Au2MgMnN2Pt4 (I4/mmm, No. 139)
functional: GGA-PBEsol
remark: not the ground state
atomic volume: 13.8 Å^3/atom

MoNiAl2 (Fm-3m), +2% biaxial strain in the (001) plane
functional: GGA-PBEsol
atomic volume: 13.6 Å^3/atom

RhCu2Al4 (I4/mmm)
functional: MACE-MPA-0 (machine-learned potential)
atomic volume: 14.8 Å^3/atom

intermetallic YAuIn (P-62m, No. 189)
functional: OFR2
atomic volume: 22.2 Å^3/atom
experiment: volume 22.24 Å³/atom (diffraction)

Cu2GeSnTe4 (I-42m, No. 121)
functional: HSE
atomic volume: 31.2 Å^3/atom

strontium lanthanum palladium antimonide SrLaPd2Sb2 (P-3m1, No. 164)
functional: HSE12s
atomic volume: 26.4 Å^3/atom

intermetallic Sc2AuAl3 (R-3m, No. 166)
functional: MACE-MPA-0 (machine-learned potential)
atomic volume: 18.0 Å^3/atom

In3P2Sb (Cm, No. 8)
functional: r2SCAN+SOC
atomic volume: 28.7 Å^3/atom

YLiO2 (R-3m)
functional: MACE-MPA-0 (machine-learned potential)
atomic volume: 15.5 Å^3/atom
experiment: YLiO2 (P21/c): volume 12.87 Å³/atom (diffraction)

yttrium ruthenium silicide YRu2Si2 (Fmmm, No. 69)
functional: MACE-MPA-0 (machine-learned potential)
atomic volume: 17.0 Å^3/atom

MgTi4SnC2 (P-6m2)
functional: GGA-PBEsol
atomic volume: 14.9 Å^3/atom

methane (C2/c, No. 15), under 6 GPa
functional: HSE06+D3
atomic volume: 6.0 Å^3/atom

scandium silver sulfide ScAgS2 (R-3m, No. 166)
functional: GGA-PBEsol
atomic volume: 22.2 Å^3/atom

WIrO4 (Cmmm)
functional: r²SCAN
atomic volume: 11.0 Å^3/atom

zinc-blende Si0.5Ge0.5, under 3 GPa
functional: r²SCAN
atomic volume: 20.6 Å^3/atom

Ge2PbSi5 (Pmm2, No. 25)
functional: GGA-PBEsol
atomic volume: 22.7 Å^3/atom

Ga2NP (P3m1, No. 156)
functional: GGA-PBEsol
atomic volume: 15.5 Å^3/atom

titanium tantalum aluminum carbide Ti3TaAl2C2 (P3m1, No. 156)
functional: WC
atomic volume: 13.8 Å^3/atom

ordered Si0.25Ge0.75 (I-42d, No. 122)
functional: r²SCAN
atomic volume: 22.0 Å^3/atom

intermetallic CaZnSn (P6_3mc, No. 186), under 1.5 GPa
functional: MS2
atomic volume: 22.7 Å^3/atom
experiment: CaZnSn (P63mc) at ambient pressure: volume 23.86 Å³/atom (diffraction)

magnesium cadmium tin oxide MgCdSn2O6 (Pm, No. 6)
functional: MACE-MPA-0 (machine-learned potential)
atomic volume: 14.6 Å^3/atom

In2Mg2S2Se3 (P-3m1, No. 164)
functional: LDA
atomic volume: 23.2 Å^3/atom

strontium rhodium silicide SrRhSi3 (I4mm, No. 107)
functional: rev-vdW-DF2
atomic volume: 18.2 Å^3/atom

As2Mg2O8Sr (R-3, No. 148)
functional: GGA-PBEsol
atomic volume: 12.1 Å^3/atom

intermetallic GaAuBi2 (R3m, No. 160), under 6 GPa
functional: AM05
atomic volume: 28.1 Å^3/atom

beryllium cadmium zinc telluride Be3CdZn2Te6 (P3m1, No. 156)
functional: GGA-PBEsol
atomic volume: 25.9 Å^3/atom

In2GaTe3 (P-3m1), +1% biaxial strain in the (0001) plane
functional: vdW-DF2
atomic volume: 34.7 Å^3/atom

lanthanum lutetium scandium oxide La6LuScO2 (Fm-3m, No. 225), under biaxial strain of +1% in the (001) plane
functional: HISS+SOC
atomic volume: 28.0 Å^3/atom

zinc nickel silicide Zn2Ni3Si (R-3m, No. 166)
functional: mBEEF
atomic volume: 11.9 Å^3/atom

NaCaP (F-43m)
functional: optB86b-vdW
atomic volume: 25.4 Å^3/atom

Hf3NbNi2 (Fmm2)
functional: GGA-PBEsol
atomic volume: 16.7 Å^3/atom

alpha-quartz silica
functional: PET-OMAD-S (machine-learned potential)
atomic volume: 12.9 Å^3/atom
experiment: volume 12.56 Å³/atom (298 K, diffraction)